tetragonal Li6Cu4Be5HfSn4S20 (I-4) / r2SCANh / V/N 19 Å^3/atom
chalcopyrite BeSnAs2, elements: metals / r2SCAN+rVV10 / ΔE for the lowest-energy site swap of two unlike atoms 0.95 eV
tetragonal Li2NiZnSb2 (I-42d), (102) facet / r²SCAN (remark: on (102), next to Li and Ni) / kinetic barrier to dissociation of surface-bound H2 with the r2SCAN meta-GGA 0.06 eV / r2SCAN transition-state energy for H2 dissociation -0.35 eV / E_FS(H2 dissociation, adjacent fragments, r²SCAN) -0.54 eV
Ir6Pd2B8Br3 (P-1) / r²SCAN / net magnetization 0.0 μ_B/atom
Bi2Sn2O7 (P41212) / r²SCAN / net magnetization 0.0 μ_B/atom
Sm2MgGe2 (Cmmm) / r²SCAN / heat of formation -0.8 eV per atom
VMoO5 (C2/m) / r2SCAN+U / V/N 13 Å^3/atom; vs experiment: VMoO5 (P4/n): volume = 13.30 Å³/atom (diffraction)
orthorhombic RbSrAu3 (Cmcm) / r²SCAN / heat of formation -0.6 eV per atom
monoclinic KNbO3 (P2/c) / r²SCAN / density 3.71 g/cm^3 / energy above the convex hull of competing phases 41 meV atom⁻¹ / cohesive energy per atom 5.90 eV per atom; vs experiment: KNbO3 (orthorhombic, Amm2): density = 4.621 g/cm³ (single crystal)
rhombohedral Sr3(BO3)2 (R-3c) / r2SCAN+U, at the excited state's structure / Ce³⁺ 5d-to-CB energy separation ΔE 1.26 eV
Cs2Nb7O18 (P-3m1) / r²SCAN (remark: the magnetic order is undecided) / net magnetization 0.0 μ_B/atom
orthorhombic NiHg3 (Fmmm) / r²SCAN / calculated E_gap 0.0 eV
orthorhombic TiCuAg2 (Pmmn) / r²SCAN / V/N 16 Å^3/atom
Ru3Al (P63/mmc), (0001) surface / r²SCAN / surface formation energy 2.0 J m⁻²
orthorhombic La2FeB10 (Pbam) / r²SCAN / net magnetization 0.0 μ_B/atom
CdTe (Pm-3n), (111) surface / r2SCAN+rVV10 / ionisation potential from a semi-local functional 5.27 eV / depth of the conduction band minimum below the vacuum level in semilocal DFT 4.12 eV; vs experiment: CdTe (cubic, F-43m): electron affinity = 4.28 eV; CdTe (phase not stated): ionisation energy = 5.78 eV (p-type, quoted as hole affinity)
TaW2Pd (P42/mmc), (201) surface / r²SCAN / work function 4.4 eV
triclinic NaInGeSe4 (P1) / r2SCAN+rVV10 / V/N 29 Å^3/atom
La8Ti7IrNb7WO48 (P1) / r2SCANh / calculated band gap with SOC 1.74 eV / energy above the convex hull of competing phases 11 meV atom⁻¹
monoclinic Rb2Cr4O7 (P21/m) / r²SCAN (remark: the magnetic order is undecided) / net magnetization 0.0 μ_B/atom
NiPtZn3Si (F-43m), (100) surface, slab: large / r²SCAN / r²SCAN adsorption energy of H -0.41 eV / r²SCAN adsorption energy of S -1.61 eV / E_ads(H) − E_ads(S) (r2SCAN) 1.21 eV
arsenolite (As4O6), F(O) / the study of a defect (r2SCAN+rVV10, against HSE06's band edges) / E_form (mid-gap Fermi level, growth conditions favoring the defect) 0.79 eV
trigonal Co3Zn4 (P-3m1) / r²SCAN / shear modulus G 63 GPa / elastic modulus 162 GPa
cubic BaSrHfSnO6 (F-43m) / an estimate of Ce³⁺'s light (r2SCAN+U ΔSCF and a learned potential's force constants) / Ce(III) luminescence Stokes shift (est.) 0.38 eV / est. emission FWHM per band (Ce³⁺ doublet, 300 K) 240 meV
rhombohedral SrSnS2 (R-3m) / HSE / calculated E_gap 1.9 eV
Y3Pd2 (R-3), (10-10) surface / r²SCAN / work function 3.3 eV
cubic Y3Bi5O12 (I213) / r2SCAN+U / V/N 17 Å^3/atom
tetragonal TaZnGa2 (P4/mmm), (111) facet / r²SCAN / work function 4.5 eV
orthorhombic Nb4C3 (Cmmm), (201) facet / r²SCAN (remark: on (201), next to Nb) / kinetic barrier to dissociative adsorption of NH3 gas with the r2SCAN meta-GGA 0.04 eV / kinetic barrier to dissociation of surface-bound NH3 with the r2SCAN meta-GGA 0.99 eV / r2SCAN transition-state energy for NH3 dissociation 0.04 eV / E_FS(NH3 dissociation, adjacent fragments, r²SCAN) -1.56 eV
cubic Hf2ReIr (Fm-3m), (110) facet / r²SCAN / work function 4.5 eV
triclinic LiBa8Cu3(AsO4)7(SO4) (P1) / r2SCAN+U (remark: the magnetic order is undecided) / net magnetization 0.0 μ_B/atom
tetragonal OsInGa2 (P42/mnm) / r2SCAN+rVV10 / heat of formation -0.1 eV per atom